First-principles data

ZnCs2Te2 (Ibam) by r2SCAN+rVV10 -> formation enthalpy -1.08 eV per atom
Bi2Te3-type indium sesquitelluride (R-3m) by r2SCAN+rVV10 -> computed energy gap 0.00 eV; vs experiment: In2Te3 (F-43m): optical gap = 1.03 eV (an indirect gap, from a Tauc plot, at an unstated temperature, by spectroscopic ellipsometry, on a polished bulk sample)
HgCu2GeSe2S2 (Fmm2) by r²SCAN -> formation enthalpy -0.33 eV per atom
Cr2Ti4Ge5 (Ibam) by PBEsol -> B_0 163 GPa
LaAgTa2O7 (I-4m2) by HSE06 -> computed energy gap 2.99 eV
A-type lanthanum sesquioxide by r2SCAN+U -> mass density 6.58 g/cc, E_compound − E_competing phases -446 meV/atom; vs experiment: density = 6.51 g/cm³ (hexagonal, X-ray)
Ti2O(PO4)2·2H2O (P-1) by r2SCAN+rVV10, harmonic -> r2SCAN-calculated lowest optical vibrational frequency at Γ (minus sign for imaginary modes) 56 cm^-1, largest vibrational wavenumber at the Brillouin-zone centre (r2SCAN, LO shift omitted) 3690 cm^-1, r2SCAN frequency of the softest cell-doubling mode (imaginary shown as negative) 40 cm^-1, r2SCAN most negative phonon frequency (0 if no imaginary modes) 0 cm^-1, max. phonon freq. (r2SCAN) 3694 cm^-1, phonon DOS centroid (r2SCAN) 735 cm^-1
SnAlAgTe4 (I-4) by r²SCAN -> volume 34.0 Å³ per atom
chalcopyrite CuBSe2 (I-42d) by an optimally tuned hybrid with spin-orbit coupling -> computed energy gap 2.51 eV
Mn2LaSi2 (I4/mmm), double counting: fixed, kelvin: 600 by r2SCAN+DMFT at 600 K with a fixed double counting, paramagnetic -> PM-state E_gap (DMFT) 0.0 eV, largest persistent on-site moment along one axis in the paramagnetic DMFT solution 2.68 μB, largest single-axis instantaneous local moment from dynamical mean-field theory 3.09 μB
triiron phosphide (I-4) by r2SCAN+DMFT at 600 K with a fixed double counting, paramagnetic -> PM-state E_gap (DMFT) 0.0 eV, largest single-axis instantaneous local moment from dynamical mean-field theory 2.11 μB, largest persistent on-site moment along one axis in the paramagnetic DMFT solution 1.25 μB
GaV3C2 (P6_3/mmc) by PBEsol -> magnetic moment 0.00 Bohr magnetons per atom
Co4SrB4 (P4_2/n) by r²SCAN -> γ at τ_max 20 %, peak shear stress of the perfect crystal on (001) along the a axis 18.0 GPa
K3TeCl (P2_1/m) by r2SCAN+rVV10 -> magnetic moment 0.00 Bohr magnetons per atom
Cu2RbS3 (C2/m) by r²SCAN -> magnetic moment 0.00 Bohr magnetons per atom
Zn2GeSiP4 (I-4) by AFQMC on cohesion (with the RPA's size correction) -> AFQMC cohesive energy 3.529 eV per atom, fraction of the cohesive energy due to electron correlation 50 %